MoPd12 in Im-3 was studied in r²SCAN, where its volume equals 15.5 Å³ per atom.

In experiments on S1 Zr1 (P4/nmm), the volume is 19.88 Å³/atom (diffraction). Within PET-OMAD-S (machine-learned potential), S1 Zr1 in P4/nmm is found to have a volume of 17.2 Å³ per atom.

In experiments on Ga2O3 (C2/m), the volume is 10.44 Å³/atom (273 K, diffraction). Rh2O3(II)-type Ga2O3 was studied in r²SCAN+D3(BJ), where its volume equals 9.3 Å³ per atom.

Within GGA-PBEsol, Po1 S3 Sr4 in Pm-3m is found to have a volume of 29.9 Å³ per atom.

Be2 Cd1 P8 Si4 Zn1 in C2 was studied in GGA-PBEsol, where its volume equals 18.3 Å³ per atom.

Within r²SCAN, Pt1 Si1 Sm1 in I41md is found to have a volume of 21.3 Å³ per atom.

Ga2 In2 S1 Te3 in R3m was studied in r²SCAN, where its volume equals 26.1 Å³ per atom.

Hf3ScAs2 in P-4m2 was studied in SevenNet-0 (machine-learned potential), where its volume equals 19.3 Å³ per atom.

B6 Ca1 Cr2 in Immm was studied in r²SCAN, where its volume equals 9.1 Å³ per atom.

Within r²SCAN, Ag2 Br1 Cl3 Cs3 I1 in I-4m2 is found to have a volume of 39.2 Å³ per atom.

Zr2FePtAs2 in I-42d was studied in HSE, where its volume equals 17.7 Å³ per atom.

Within HISS, Ca1 Ga6 Ni4 in P-6m2 is found to have a volume of 14.5 Å³ per atom.

Within r²SCAN+D3(BJ), SnTa2Te6 in P-1 is found to have a volume of 29.1 Å³ per atom.

As measured, Rb2AgNbS4 (Fddd) has a volume of 29.60 Å³/atom (diffraction). Within PET-OMat-S (machine-learned potential), Rb2AgNbS4 in Fddd is found to have a volume of 31.4 Å³ per atom.

Within HSE, Zn2PAt in I-42d is found to have a volume of 27.1 Å³ per atom.

Within r²SCAN, KNaCuS2 in Cmc21 is found to have a volume of 22.0 Å³ per atom.

Al2 O6 Sr1 Ti1 in C2/c was studied in GGA-PBEsol, where its volume equals 13.2 Å³ per atom.

Within GGA-PBEsol, Cr2 Mo3 N2 Pd2 W1 in Fmmm is found to have a volume of 12.6 Å³ per atom.

AlInGa6Te4Se4 in P1 was studied in rev-vdW-DF2, where its volume equals 28.5 Å³ per atom.

As1 Mg2 P7 in P1 was studied in PET-OMat-S (machine-learned potential), where its volume equals 20.4 Å³ per atom.

Within r²SCAN, Cr1 O4 W1 in Cmmm (remark: not the ground state) is found to have a volume of 10.5 Å³ per atom.

Within r²SCAN, In1 Pt8 in I4/mmm is found to have a volume of 15.7 Å³ per atom.

Ba1 Ga2 Si2 in Cmcm was studied in r²SCAN+SOC, where its volume equals 22.9 Å³ per atom.

Al8 Nb3 in C2/m was studied in r²SCAN, where its volume equals 15.9 Å³ per atom.